formula & space group & system & functional & result & experimental value \\
\hline
WV3S2Se6 & P3m1 & using the WMo3S2Se6 cell parameters & DFT-HSE06 & largest spin moment on one atom 1.259 μB & - \\
Sr2UMgO6 & Fm-3m & - & DFT-PBEsol & theoretical smallest direct gap 2.245 eV & - \\
Ag7Al & Fm-3m & - & DFT-PBEsol & theoretical band gap 0.00 eV & - \\
ZrVCu2Ga4 & P4mm & -1.5% [100] uniaxial strain & DFT-PBEsol & volume 14.8 Å³/atom & - \\
Sc2GaSb & Cmcm & -1.2% uniaxial strain along [001] & DFT-PBEsol & theoretical band gap 0.00 eV & - \\
K2Mg2SbBi & Pmma & - & MACE-MPA-0 (machine-learned potential) & volume 33.7 Å³/atom & - \\
CO2 & P42/mnm & 1 GPa & HSE06+D3 & theoretical band gap 8.38 eV & - \\
Pd2In3 & P-3m1 & - & MACE-MPA-0 (machine-learned potential) & energy of formation -0.48 eV/atom & formation enthalpy = -276.2 kJ/mol (powder, 320 K, liquid-tin solution calorimetry) \\
Rh4Co5Ni & P-6m2 & +1% uniaxial strain along [11-20] & DFT-PBEsol & theoretical band gap 0.00 eV & - \\
Sc2Fe17 & R-3m & - & DFT-HSE06 & net moment 2.29 μB/atom & - \\
Rb4BeAsP & Cm & - & DFT-HSE06 & density 2.880 g/cm³; mean distance to the nearest neighbour 2.850 Å; lattice constant a 10.21 Å; lattice constant b 17.68 Å; lattice constant c 9.397 Å; β of the conventional cell 111.2 ° & - \\
NaYO2 & P63/mmc & 10 GPa & DFT-PBEsol & bulk modulus 131 GPa & - \\